AgAuSe2 (C2/m); hybrid DFT (HSE06); DOS within ~0.2 eV of EF 0.059 states/eV per atom
Hf2SnS2Se4 (P3m1), under uniaxial strain of +2% in the [11-20] direction; MACE-MPA-0+D3(BJ) (machine-learned potential); wavenumber of the lowest-lying optical phonon at the Brillouin zone centre (negative if imaginary) 15.21 cm^-1
CsRbGeBr4 (I4mm), (110)-plane biaxial strain: +2%; DFT (PBEsol); total energy per atom referenced to zero strain 2.519 meV/atom; average in-plane normal stress (+ tensile, − compressive) 0.531 GPa
CuAu-ordered Al0.5Ga0.5N; DFT-LDA; cell volume per atom 10.7 Å³/atom
TiWRhGa (Imm2); OFR2; DOS within ~0.4 eV of EF 1.225 states/eV per atom
SrPd2Sb (R-3m); DFT (PBEsol); ⟨ρλ⟩ (orientational average) 16.00 10⁻¹⁶ Ω m²; in-plane ρλ product 11.36 10⁻¹⁶ Ω m²; ρλ figure of merit for c-axis transport 87.88 10⁻¹⁶ Ω m²; νH 0.309; longitudinal sound speed in the polycrystalline material 3.672 km s⁻¹; transverse elastic wave velocity in the polycrystal 1.929 km s⁻¹
Ta5Pt3 (Cmmm); DFT (PBEsol) (remark: without LO-TO splitting); ω_max(Γ) 195 cm^-1
WTaAl10 (P312); PET-OMat-S (machine-learned potential); K0 112 GPa
TiNb2Mn3 (P4/mmm), under uniaxial strain of +1% in the [100] direction; rVV10+SOC; magnetic moment 0.04 Bohr magnetons per atom
Fe4CoNi (P2/m); PBEsol+SOC; DOS within ~0.4 eV of EF 1.006 states/eV per atom; largest atomic spin magnetic moment 2.565 μ_B; largest single-atom μ_orb (magnitude) 0.071 μ_B
YGaSe2 (R-3m); hybrid DFT (HSE06); heat of formation -1.43 eV per atom
NaHgInBr6 (P312); DFT (PBEsol); cell volume per atom 30.5 Å³/atom
CdO (cadmium oxide) (Cmc2_1); hybrid DFT (HSE06); calculated energy gap 1.11 eV; vs experimental value: CdO (Fm-3m): optical gap = 2.5 eV (direct)
BeHg2Zn2Se5 (I-4m2), +2.4% [100] uniaxial strain, lateral dimensions fixed; PET-OMAD-S+D3(BJ) (machine-learned potential); wavenumber of the lowest-lying optical phonon at the Brillouin zone centre (negative if imaginary) 26.30 cm^-1
zinc blende strontium oxide; RPA@r2SCAN; ΔE relative to the B1 phase 236.7 meV/atom
Sr2ScRuO6 (Fm-3m), in the unit cell of Ba2ScRuO6; HSEsol; wavenumber of the lowest-lying optical phonon at the Brillouin zone centre (negative if imaginary) -111.8 cm^-1
NbVF6 (I4/mmm); BLYP; magnetic moment 0.00 Bohr magnetons per atom
VW (P2_1/m); DFT (PBEsol); DOS within ~0.2 eV of EF 0.872 states/eV per atom; average electron speed at the Fermi level 4.436 10⁵ m/s; orientationally averaged unscreened plasma frequency 6.963 eV; ⟨ρλ⟩ (orientational average) 6.355 10⁻¹⁶ Ω m²; ΔE relative to Cmmm -2.87 meV/atom
KCu3Se2 (P-3m1); DD-r2SCANH; calculated minimum direct band gap 2.726 eV
Na2Mg2PAs (P4mm); DFT (r2SCAN); a-axis lattice constant 4.339 Å; lattice parameter c 6.994 Å; ρ 2.529 g/cm^3; average nearest-neighbor distance ⟨dNN⟩ 2.720 Å
MgCa3O4 (Pmmm); DFT (r2SCAN); heat of formation -3.10 eV per atom
2H-tin disulfide (P-3m1), under uniaxial strain of +1.6% in the [11-20] direction; DFT-LDA; calculated energy gap 1.06 eV; vs experimental value: unstrained SnS2 (CdI2 type, P-3m1): band gap = 2.21 eV (single crystal, 300 K, indirect, allowed transitions, optical absorption)
rhombohedral BiFeO3 (R3c); DFT (PBEsol); heat of formation -1.27 eV per atom
PtS (platinum(II) sulfide) (P4_2/m), (001)-plane biaxial strain: +1.5%; HISS+SOC; cell volume per atom 17.3 Å³/atom; vs experimental value: unstrained PtS (P42/mmc): volume = 18.36 Å³/atom (diffraction)
LaSbS2F2 (Pmn2_1), (001)-plane biaxial strain: +2.25%, cell clamped out of plane; hybrid DFT (HSE06); calculated energy gap 2.42 eV
LiBaOH (P4/nmm); DFT (r2SCAN); wavenumber of the lowest-lying optical phonon at the Brillouin zone centre (negative if imaginary) 78.95 cm^-1; ⟨ε∞⟩ 3.930; static refractive index n(0) averaged over directions 1.982; Δn (ne − no) 0.010
pyrite-type platinum pernitride; HISS; calculated energy gap 3.55 eV
HfNb2V3N6 (P312); DFT (PBEsol); magnetic moment 0.03 Bohr magnetons per atom
ZnTiTeO6 (P312); DFT (PBEsol); CBM effective mass 0.43 m₀
SrAl2S4 (I422), +1.6% biaxial strain in the (110) plane, other dimensions held; QSGW; calculated minimum direct band gap 5.959 eV
Cu2CdSnS2Te2 (C2); DFT (r2SCAN); Te–neighbour distance averaged over the 4 closest atoms 2.706 Å
Cu2Zn3 (R-3m); PET-MAD-S 1.6 (machine-learned potential); wavenumber of the lowest-lying optical phonon at the Brillouin zone centre (negative if imaginary) 99.36 cm^-1